Simulation summary

## Ti₂NbN₃ (space group I4/mmm, tetragonal), (001) plane strained biaxially by +1.5%
optB88-vdW results
calculated band gap: 0.00 eV

## zinc germanium nitride (ZnGeN₂) (space group R3m, rhombohedral), under an applied pressure of 7.5 GPa
DFT-PBEsol results
remark: without LO-TO splitting
top optical phonon: 803 cm⁻¹
experiment: ZnGeN2 (Pna21) at ambient pressure: highest zone-centre phonon = 785.9 cm⁻¹ (single crystal, polarized micro-Raman)

## Fe₃NiB₂ (space group Fmm2, orthorhombic), +2.25% shear deformation between [001] and [100]
DFT-PBEsol results
mean distance to the nearest neighbour: 2.118 Å
shortest distance from Ni to its first shell of neighbours: 2.130 Å
longest distance from Ni to its first shell of neighbours: 2.687 Å

## MnFe6Pt2Co (space group P4mm)
DFT-PBEsol results
volume: 11.8 Å³ per atom